Computed values

We ran GAM on an isolated sheet of AsP and found that its ionization energy is 5.77 eV.
When CaSc4Zn5 (space group P4/mmm, tetragonal) is calculated with LDA, the computed band gap Eg is 0.00 eV.
When PbTe3 (space group P4/nmm, tetragonal) is calculated with GGA-PBEsol, the near-Fermi-level density of states (DOS, window half-width ≈ 0.2 eV) is 0.512 states/eV per atom.
When IrPd5 (space group P-6m2, hexagonal) is calculated with HSE06 (remark: doubtful: it includes the strain energy of another functional's geometry), the heat of formation is 0.10 eV/atom.
We ran DD-RSH-CAM on Pb_Si in post-perovskite MgSiO3 (25% Pb doping) and found that its computed highest occupied to lowest unoccupied eigenvalue gap is 4.434 eV.
We ran HSE03 on the (10-10) surface of Ta3Nb3Pt2 (space group R32) (4.2 Å film) (remark: doubtful: it includes the strain energy of another functional's geometry) and found that its surface energy γ is 2.76 J m-2.
When Ba_Ti in cubic Laves phase TiCo2 (1 of 8 replaced) is calculated with r²SCAN, the energy of substitution is 4.34 eV.
When v_Al× (next to 1 P and 3 Sb) in In3Al2P4Sb (space group Cm, monoclinic) (30-atom supercell, referenced to the pure elements) is calculated with GGA-PBEsol, the formation energy is 2.23 eV.
We ran r²SCAN on a neutral Si vacancy in Ti4SiC2S (space group P-6m2) (32-atom cell, from the pure elements) and found that its formation energy is 1.93 eV.
We ran GGA-PBEsol on Cu_i× in BaLaF5 (space group C2/c, monoclinic) (28-atom supercell, referenced to the pure elements) and found that its formation energy is 4.48 eV.
We ran LDA on v_Cl× in ZrSHCl (space group R3m, rhombohedral) (28-atom supercell, referenced to the pure elements) (remark: doubtful: it includes the strain energy of another functional's geometry) and found that its formation energy is 3.99 eV.
When Cl_i× in MnCl4 (space group C2/c, monoclinic) (30-atom simulation cell, Mn-rich chemical potentials) is calculated with SevenNet-0 (machine-learned potential) (remark: doubtful: it includes the strain energy of another functional's geometry), the formation energy is 1.92 eV.
We ran r²SCAN on the (101) surface plane of Ti2Ge (space group I4/mcm, tetragonal) (11.7-Å-thick slab) and found that its WF is 3.65 eV.
We ran GGA-PBEsol on a neutral Hf vacancy in FeB-type HfSi (space group Pnma) (32-atom cell) and found that its near-Fermi-level density of states (DOS, window half-width ≈ 0.4 eV) is 0.362 states/eV per atom.
When v_Se× (site 1 of 2) in CsRbLi2Se2 (space group P4mm, tetragonal) (48-atom supercell, referenced to the pure elements) is calculated with PET-OMat-S (machine-learned potential), the formation energy is 3.97 eV.
We ran r²SCAN on the (100) surface plane of InGa4Sb5 (space group Imm2, orthorhombic) (6.6-Å-thick slab) and found that its surface energy γ is 0.56 J m-2.
When a slab model of the (001) surface of VMo (~12 Å thick ({100} of the parent cubic lattice), outermost Mo replaced by Cr) is calculated with PBEsol+SOC (remark: doubtful), the net spin moment is 0.38 μB/atom.
We ran r²SCAN on CsRbAuP (space group P21/m) and found that its length of lattice vector a is 6.383 Å, its cell parameter along the b axis is 6.574 Å and its lattice parameter c is 6.736 Å.
We ran r2SCAN+D3(BJ)-ATM on a neutral V-on-Sb antisite in SbVO4 (space group I41md) (24-atom cell) and found that its cell spin magnetic moment is 8 μB and its maximum spin magnetic moment on a single atom is 1.554 μB.
When Pt_P× in BaPt2P (space group I41/amd, tetragonal) (32-atom simulation cell) is calculated with r²SCAN, the near-Fermi-level density of states (DOS, window half-width ≈ 0.4 eV) is 0.312 states/eV per atom.
When In_Ge in Cu9Al2Ge (space group P4/mmm, tetragonal) (1 of 4 replaced) is calculated with r2SCAN+rVV10, the energy of substitution is 0.13 eV.
We ran SOGGA11 on CuAgCl8 (space group C2, monoclinic) and found that its reflectance (589 nm) is 11.02 %, its n(589 nm) is 1.724, its extinction coefficient κ (λ = 589 nm) is 0.575, its n(193 nm) is 1.916 and its extinction coefficient κ (λ = 193 nm) is 0.035.
When U2Ir2Sn (space group P4/mbm, tetragonal) is calculated with MACE-MPA-0 (machine-learned potential), the V/N is 20.9 A^3/atom.
When Sr2P (space group R-3m, rhombohedral) is calculated with MS-B86bl (remark: doubtful: it includes the strain energy of another functional's geometry), the heat of formation is -0.91 eV/atom.
We ran HSE06 on v_Si× (next to 1 Co, 3 Ni and 6 Si) in Ti2CoNi2Si10 (space group R-3m, rhombohedral) (45-atom supercell, referenced to the pure elements) (remark: doubtful: it includes the strain energy of another functional's geometry) and found that its formation energy is 1.77 eV.
When ScMnSi (space group P4/nmm, tetragonal) is calculated with TM, the near-Fermi-level density of states (DOS, window half-width ≈ 0.2 eV) is 0.636 states/eV per atom, the DOS spin polarization near EF is -11.86 % and the maximum spin magnetic moment on a single atom is 2.059 μB.
We ran LDA on Va_V× in a sheet of HfVS2Se2 (36-atom simulation cell) and found that its near-Fermi-level density of states (DOS, window half-width ≈ 0.4 eV) is 0.447 states/eV per atom, its DOS spin polarization near EF is 21.52 %, its cell spin magnetic moment is 2.624 μB and its maximum spin magnetic moment on a single atom is 1.105 μB.
When Mg2Pt (space group I4/mcm, tetragonal) is calculated with HSE06 (remark: doubtful: it includes the strain energy of another functional's geometry), the heat of formation is -0.80 eV/atom. In the lab, it shows a formation enthalpy of -195.6 kJ/mol (powder, 298 K, solution calorimetry in tin).
When Ge_Bi in a sheet of SrBiSe2F (1 of 4 replaced) is calculated with GGA-PBEsol, the computed highest occupied to lowest unoccupied eigenvalue gap is 0.000 eV.
When the (100) surface plane of PdAu2In (space group I-4m2, tetragonal) (4.1-Å-thick slab) is calculated with r²SCAN, the WF is 4.73 eV.
We ran LDA on F_N (site 1 of 2) in Zr3CN2 (space group P-6m2, hexagonal) (1 of 12 replaced) (remark: doubtful: the average over energy may be far from the value at the Fermi level itself, and can even change the other way) and found that its near-Fermi-level density of states (DOS, window half-width ≈ 0.4 eV) is 0.278 states/eV per atom.
We ran GGA-PBEsol on the (001) surface plane of TbAgTe2 (space group P-421m, tetragonal) (9.4-Å-thick slab) (remark: not the ground state) and found that its WF is 4.92 eV.